Simulation summary

crystal & space group & case & experimental value & method & result \\
\hline
GaInN2 & P3m1 & - & - & GGA-PBEsol & volume 13.4 Å³ per atom \\
NaCl-type RbI & - & - & electron mass = 0.72 m_e (polaron mass, low temperature, cyclotron resonance) & LDA & electron effective mass 0.30 electron masses \\
Mg2SiO4 & Fd-3m & at 2.5 GPa & Mg2SiO4 (Fd-3m) at ambient pressure: volume = 9.36 Å³/atom (diffraction) & rigid-ion Morse (force field) & volume 9.6 Å³ per atom \\
NaCl-type CaS & - & (111) plane strained biaxially by +0.8% & - & PET-OMat-S (machine-learned potential) & energy relative to the unstrained cell 0.998 meV/atom; mean in-plane stress, positive in tension 0.851 GPa \\